DFT-PBEsol predicts that Sc2Pt8GaSb [R3m, no. 160] has an average volume per atom of 17 Å³ per atom. DFT-PBEsol gives SnGe3 [P-4m2] an average volume per atom of 26 Å³ per atom. DFT-PBE predicts that MgMn3Te4 [P-4m2, no. 115] has a highest spin moment of any atom of 3.956 μB. GLLB-SC predicts that SnHf2N4 [Imma, no. 74] (in the unit cell of SnGe2N4) has a calculated band gap of 3.4 eV. DFT (LDA) gives hexagonal diamond Si [P63/mmc] (+0.5% biaxial strain in the (10-10) plane) (remark: doubtful: the gap is so narrow that the bands may be inverted) a CBM effective mass of 0.27 m_e. Experimentally, unstrained Si (phase not stated) has an electron mass of 0.19 m_e (light electrons (smaller of two masses)). DFT (LDA) gives scheelite-type potassium tetraoxotechnetate(VII) [I41/a, no. 88] (at 3 gigapascals) an average volume per atom of 14 Å³ per atom. As measured, KTcO4 (I41/a) at ambient pressure has a volume of 16.99 Å³/atom (diffraction). DFT-r2SCAN predicts that Nb2WRuO8 [Pmmm, no. 47] (remark: doubtful: it includes the strain energy of another functional's geometry) has a formation enthalpy of -2.1 eV/atom. PET-OMat-S (machine-learned potential) gives ScTaTi4 [F-43m, no. 216] a formation enthalpy of 0.3 eV/atom.